{"compound": "trigonal Al3NPAs", "space_group": "P3m1, no. 156", "system": "(11-20)-oriented surface, 5.5 Å film", "method": "GGA-PBEsol", "ionization potential (IP) [eV]": 5.24}
{"compound": "M'-yttrium orthotantalate", "method": "HSE06@PBE", "theoretical maximum bandgap in the neighbourhood of the Fermi energy [eV]": 5.936, "theoretical occupied-unoccupied gap [eV]": 5.936, "experimental value": "optical gap = 5.1 eV (at an unstated temperature, from absorption and luminescence, on a powder)"}
{"compound": "orthorhombic CuNaSe", "space_group": "Cmme, no. 67", "system": "neutral Se self-interstitial, under +0.8% of biaxial strain in the (110) plane, 24-atom cell", "method": "GGA-PBEsol", "theoretical maximum bandgap in the neighbourhood of the Fermi energy [eV]": 0.492, "theoretical occupied-unoccupied gap [eV]": 0.492}
{"compound": "zinc blende SiGe", "system": "(110)-oriented surface, 17.8 Å film, hydrogen-capped", "method": "r2SCANh", "E_vac − E_CBM [eV]": 3.30}